DFT results

GGA-PBE predicts that the (11-20) surface of InGaAsSb (P3m1) (4.4 Å film) has a computed band gap of 1.48 eV. SCAN gives the (010) surface of W3Ge2Si4 (C2/m) (4.6 Å film) a computed band gap of 0.00 eV. GGA-PBE predicts that tetragonal ordered In0.5Ga0.5N(110) surface (#122) (film thickness 5.1 Å) has a computed band gap of 0.62 eV. As measured, In0.5Ga0.5N (alloy, wurtzite, P63mc) has a band gap of 1.75 eV (film, 295 K, optical absorption). LDA predicts that orthorhombic Zn3S2Se (#44) has a computed band gap of 1.61 eV. HSE06@PBE predicts that InGaSeTe (Cm) has a computed band gap of 0.84 eV. PBE+D3(BJ) gives a sheet of rhombohedral gallium(II) sulfide (GaS) (#166) (layer number N = 1) a computed band gap of 2.49 eV. Experiment gives GaS (3-layer polytype, R-3m) a band gap of 2.55 eV (film, room-temperature photoluminescence). RPBE predicts that the (100) surface of BiCuSeO (P4/nmm) (4.0 Å film) has a computed band gap of 0.47 eV. As measured, bulk BiCuSeO (ZrSiCuAs type, P4/nmm) has a band gap of 0.8 eV (indirect). r²SCAN predicts that orthorhombic B3NP2(100) surface (#44) (film thickness 4.5 Å) has a computed band gap of 0.00 eV. HSE gives orthorhombic TiSnS4(110) surface (#74) (film thickness 7.6 Å) (remark: doubtful: the cells may differ in a second way, such as a distortion that only some of them made, so their differences needn't come from the stated change) a computed band gap of 1.36 eV. GGA-PBEsol predicts that orthorhombic Hf4CN(100) surface (#65) (film thickness 15.0 Å) has a computed band gap of 0.00 eV. HSE06@PBE predicts that monoclinic InGaAl2Sb4 (#8) has a computed band gap of 1.07 eV. HSE predicts that trigonal In2NP(11-20) surface (#156) (film thickness 5.8 Å) has a computed band gap of 1.28 eV. HSE06@PBE gives a sheet of orthorhombic lead selenide (PbSe) (#63) (layer number N = 1) a computed band gap of 1.90 eV. When bulk PbSe (Fm-3m) is measured, the band gap is 0.27 eV (approximate). GGA-PBEsol gives cubic ZrPdSn(110) surface (#216) (film thickness 8.9 Å) a computed band gap of 0.00 eV. HSE06@PBE predicts that monoclinic Sn3Ge3SeS2Te3(010) surface (#8) (film thickness 6.2 Å) has a computed band gap of 0.87 eV. r²SCAN gives orthorhombic MnFeNi(110) surface (#47) (film thickness 4.0 Å) a computed band gap of 0.00 eV. r²SCAN gives rhombohedral ordered Sn0.5Ge0.25Si0.25(11-20) surface (#160) (6.4-Å-thick slab passivated with hydrogen) a computed band gap of 1.33 eV. GGA-PBEsol gives the (001) facet of cubic yttrium phosphide (YP) (#225) (film thickness 11.2 Å) a computed band gap of 0.00 eV. In the lab, bulk YP (Fm-3m) shows a band gap of 1.0 eV. r²SCAN predicts that triclinic Al3In3Ga2P6As2 (#1) has a computed band gap of 1.49 eV. GGA-PBE gives orthorhombic ordered GeS0.5Se0.5 (#26) a computed band gap of 0.91 eV. In the lab, GeS0.5Se0.5 (alloy, Pnma) shows a band gap of 1.28 eV (optical absorption). GGA-PBE gives the (110) facet of schiavinatoite (BNbO4) (film thickness 4.4 Å) a computed band gap of 2.45 eV. HSE gives trigonal Cs3SnPb2Br9 (#164) a computed band gap of 1.56 eV. GGA-PBEsol predicts that monoclinic Ni2Cu3Al5(010) surface (#8) (film thickness 4.0 Å) has a computed band gap of 0.00 eV. PW91 gives Ga2O3 (R3m) a computed band gap of 1.96 eV. When Ga2O3 (β) is measured, the band gap is 4.6 eV (bulk sample, REELS).